| formula | symmetry | system | functional | remark | result | observed |
|---|---|---|---|---|---|---|
| YMnGa intermetallic | P4/nmm | - | DFT-LDA | - | DOS near EF (about ±0.2 eV) 0.899 states/eV per atom; spin polarization near the Fermi level -39.97 %; maximum local spin moment 2.763 μB | - |
| Li₂Be₂CS | P4mm | - | r²SCAN+D4 | - | me* 0.77 mₑ | - |
| GaBSb₂ | R3m | - | DFT-LDA | - | V/N 22.4 Å3/atom | - |
| LuCN | C2/m | - | HSEsol | - | calculated Eg 1.78 eV | - |
| MgV₂O₆ (magnesium metavanadate) | C2/m | at 2 GPa | PET-MAD-S 1.6 (machine-learned potential) | - | V/N 10.8 Å3/atom | MgV2O6 (C2/m) at ambient pressure: volume = 11.28 Å³/atom (diffraction) |
| HfMoC₂ (hafnium molybdenum carbide) | P4/mmm | - | DFT (PBEsol) | - | DOS near EF (about ±0.2 eV) 0.395 states/eV per atom; mean carrier speed at the Fermi energy 6.726 10⁵ m/s; Hill-averaged shear modulus GH 197.5 GPa; Young's modulus (Voigt–Reuss–Hill average) 486.6 GPa; c11 538.7 GPa; c12 246.5 GPa | - |
| RuCoNi₂Si₈ (ruthenium cobalt nickel silicide) | Cmmm | at 4 GPa | DFT (PBE) | - | calculated Eg 0.00 eV | - |
| Sn₃Si₅ (tin silicide) | P4̄3m | - | PET-OMat-S (machine-learned potential) | - | lowest Γ-point phonon frequency excluding acoustic modes (imaginary reported as negative) 68.37 1/cm | - |
| Pb₄SSe₃ | Imma | - | PW91 | doubtful: it includes the strain energy of another functional's geometry | energy relative to the Pmm2 ordering -0.697 meV atom⁻¹ | - |
| Hf₄S₇Se | R3m | - | PET-OMat-S (machine-learned potential) | - | V/N 23.6 Å3/atom | - |
| InGa₅P₃As₃ | Pm | +2% uniaxial strain along [001] | GFN1-xTB (tight binding) | - | total energy per atom referenced to zero strain 2.515 meV atom⁻¹; uniaxial stress (tension positive) 1.709 GPa | - |
| FeS (ferrous sulfide) | P6₃/mmc | - | DFT (r2SCAN) | - | DOS near EF (about ±0.2 eV) 0.784 states/eV per atom; mean carrier speed at the Fermi energy 2.872 10⁵ m/s | - |
| PtCo₃GeSi₃ | Pm | +1.2% biaxial strain in the (001) plane | DFT (PBEsol) | doubtful: it includes the strain energy of another functional's geometry | total energy per atom referenced to zero strain 8.595 meV atom⁻¹ | - |
| In | Fm-3m | - | PET-OMat-S (machine-learned potential) | - | V/N 27.5 Å3/atom | In (I4/mmm): volume = 25.49 Å³/atom (diffraction) |
| NaLiAl₂O₄ (sodium lithium aluminum oxide) | C2/m | +2.4% shear strain between [001] and [010] | HSE06@PBE | - | calculated Eg 7.41 eV | - |
| BaAl2HfO6 | R32 | at 6 GPa | DFT (PBE) | - | me* 0.54 mₑ | - |